Simulation summary

Compound, Space group, Case, Method, Result, expt.
stannite-type GaZn₂CuS₄, -, -, r²SCAN+rVV10, D_calc 4.31 g/cc; energy above the lowest-energy combination of other phases 3 meV per atom; atomisation energy per atom 3.68 eV per atom, -
SnMgP₂, I-42d, -, "derived from HSE06, and from the study of doping limits (r²SCAN+rVV10, against HSE06's band edges)", separation of the n-type and p-type Fermi-level pinning energies 1.25 eV, -
YHf2N3, P-3m1, -, DFT (PBEsol), surface energy weighted by Wulff facet area fractions 1.566 J m⁻²; dominant facet family's share of the equilibrium crystal shape (ECS) area 98 %; flatness of the equilibrium crystal habit 1; elongation of the Wulff shape 1; equilibrium morphology sphericity 0.81; ΔE_f (5 nm particle) -1.733 eV per atom, -
Pd₇Fe, Fm-3m, -, DFT (r2SCAN), D_calc 11.33 g/cc; energy above the lowest-energy combination of other phases 38 meV per atom; atomisation energy per atom 4.24 eV per atom; D(E_F) 1.03 per eV per atom, -
pyrite-type CdSe₂, Pa-3, -, r²SCAN+rVV10, bulk modulus K 61 GPa, -
GeSb₄S₇(10-13) surface, P-3m1, -, the study of adsorption in HSE06 (starting from r²SCAN+D4's structures), CO adsorption energy (HSE06) -0.02 eV, -
rock-salt SrO, Fm-3m, Ce on Sr's site, the study of a defect in HSE06 (with r²SCAN's lattice and size correction), "deepest defect energy level above the VBM or below the CBM, whichever is closer (DFT-HSE06) 2.35 eV", -
Ce₃O₂Se₃, I4/mmm, temperature: 1200, PET-OMat, thermal expansion anisotropy (α_max − α_min along the cell axes) from 300 K to 1200 K in MD with a universal potential 5.1 ppm/K, -
IrMn₃, P6₃/mmc, -, DFT (r2SCAN), formation energy from the elements -0.34 eV per atom, -
ZnCuSc(011) surface, Amm2, -, DFT (r2SCAN), surface formation energy 1.44 J m⁻², -
BaTiTeO6, P312, -, hybrid DFT (HSE06), calculated lowest direct bandgap 4.16 eV; calculated band gap in the presence of spin-orbit coupling 4.15 eV, -
Sc5Ru, C2/m, (101) surface, r²SCAN+rVV10, surface formation energy 1.33 J m⁻², -
C14 Laves phase Au₂K, -, -, DFT (r2SCAN), mean atomic volume 22.8 Å³/atom, volume 22.34 Å³/atom (diffraction)
BaNb4O6, P4/mmm, -, DFT (r2SCAN), elongation of the Wulff shape 1; flatness of the equilibrium crystal habit 1.25; dominant facet family's share of the equilibrium crystal shape (ECS) area 42 %; surface energy weighted by Wulff facet area fractions 1.39 J m⁻²; ΔE_f (5 nm particle) -2.508 eV per atom; equilibrium morphology sphericity 0.86, -
Ba2Y2Zn8O13, Cm, -, hybrid DFT (HSE06), calculated lowest direct bandgap 3.21 eV, -
SrAlSiN3, P21, -, "a search for hops corrected in HSE06 (with a learned potential, which alone relaxed some or all structures)", HSE06 migration barrier of interstitial Cu along the lowest-energy path 1.481 eV, -
VCaSi₂O₆, C2/c, neutral O monovacancy (v_O), r²SCAN+U, change in net magnetic moment per vacancy 0.00 Bohr magnetons, -
Lu5Si4, P41212, -, DFT (r2SCAN), bulk modulus K 89 GPa, -
Nb₂TiZnO₈, C2/c, -, DFT (r2SCAN), magnetic moment 0.00 Bohr magnetons per atom, -
MnSrSi₂, Cmcm, -, DFT (r2SCAN), bulk modulus K 64 GPa, -
ZrThC₂, R-3m, -, DFT (r2SCAN), magnetic moment 0.00 Bohr magnetons per atom, -
NiMnP, P-62m, -, r²SCAN+rVV10, magnetic moment 0.00 Bohr magnetons per atom, -
strontium subnitride, R-3m, -, r²SCAN+rVV10, calculated electronic band gap 0.00 eV, -
Cd₂SbI, I-42d, -, "the study of doping limits (r²SCAN+rVV10, against HSE06's band edges)", n-type doping limit (E_CBM − E_F) 0.14 eV; p-type pinning energy relative to the VBM 0.40 eV, -